Within r²SCAN+rVV10, NaCa₂SbBr₈ (P2/m, #10) is found to have a volume of 32 Å³ per atom.

Li₃PaGe₂Se₆ (C2/m, #12) was studied in r2SCAN meta-GGA, where its volume equals 22 Å³ per atom.

MnGaSi (I4/mmm, #139) was studied in r2SCAN meta-GGA, where its volume equals 13 Å³ per atom.

Within r2SCAN meta-GGA, Rh₃Pt₁₂Zn (P4/mmm, #123) is found to have a volume of 15 Å³ per atom.

Within r2SCAN meta-GGA, SrPdSi₂ (Cmcm, #63) is found to have a volume of 20 Å³ per atom.

Within r2SCAN meta-GGA, CaLaY₂In₄ (R3̄m, #166) is found to have a volume of 28 Å³ per atom.

Within r2SCAN meta-GGA, MnPd₃Ag (P2₁/m, #11) is found to have a volume of 15 Å³ per atom.

Within r2SCAN meta-GGA, CsNa2NpF6 (R3) is found to have a volume of 17 Å³ per atom.

Within r2SCAN meta-GGA, Ba₂Mg₆Zn (C2/m, #12) is found to have a volume of 30 Å³ per atom.

Within r2SCAN meta-GGA, TcO(SO₄) (C2/c, #15) is found to have a volume of 12 Å³ per atom.

TiMo₅Ge₂ (P4̄m2, #115) was studied in r2SCAN meta-GGA, where its volume equals 15 Å³ per atom.

Li₃CuS₂ (Ibam, #72) was studied in r2SCAN meta-GGA, where its volume equals 16 Å³ per atom.

CsRbPuO₃ (C2/c, #15) was studied in r²SCAN+U, where its volume equals 24 Å³ per atom.

Within r2SCAN meta-GGA, La₂Pd₃AgP₄ (P4̄m2, #115) is found to have a volume of 18 Å³ per atom.

Zr₂IrAl₃ (R3̄m, #166) was studied in r2SCAN meta-GGA, where its volume equals 17 Å³ per atom.

Within r2SCAN meta-GGA, CaNbIr (P4/nmm, #129) is found to have a volume of 23 Å³ per atom.

Within r²SCAN+U+rVV10, TlCaMnBr₅ (C2/c, #15) is found to have a volume of 34 Å³ per atom.

SnClF₃ (R3̄, #148) was studied in r²SCAN+rVV10, where its volume equals 19 Å³ per atom.

Rb₂PuBr₆ (Fm3̄m, #225) was studied in r²SCAN+rVV10, where its volume equals 35 Å³ per atom.

Within r2SCAN meta-GGA, RbKV2O6 (C2/c) is found to have a volume of 18 Å³ per atom.

Within r2SCAN meta-GGA, Hf₄MnRu₃ (P4/mmm, #123) is found to have a volume of 17 Å³ per atom.

Ba₄Mg₆F₁₉ (I23, #197) was studied in r2SCAN meta-GGA, where its volume equals 15 Å³ per atom.

Ca₃Hf₃WN₈ (R3̄m, #166) was studied in r2SCAN meta-GGA, where its volume equals 13 Å³ per atom.

Within r2SCAN meta-GGA, AgAs₂O₆ (C2/c, #15) is found to have a volume of 14 Å³ per atom.

Within r2SCAN meta-GGA, NdMoO₄Cl (Pbam, #55) is found to have a volume of 19 Å³ per atom.

Within r2SCAN meta-GGA, La₂MnIr₃Ge₄ (P4̄m2, #115) is found to have a volume of 19 Å³ per atom.

La4Ir3Pd (Pmm2) was studied in r2SCAN meta-GGA, where its volume equals 24 Å³ per atom.

Within r2SCAN meta-GGA, Pt₃In₂As (Cmcm, #63) is found to have a volume of 19 Å³ per atom.

CsRhTe₂ (R3̄m, #166) was studied in r²SCAN+rVV10, where its volume equals 30 Å³ per atom.

Within r²SCAN+rVV10, Rb₂AgNbSe₄ (Fddd, #70) is found to have a volume of 32 Å³ per atom. Experiment gives it a volume of 32.20 Å³/atom (diffraction).

Within r²SCAN+U, CoPtNpO₆ (P3̄1c, #163) is found to have a volume of 12 Å³ per atom.

CeI2Br (P21/m) was studied in r²SCAN+U, where its volume equals 37 Å³ per atom.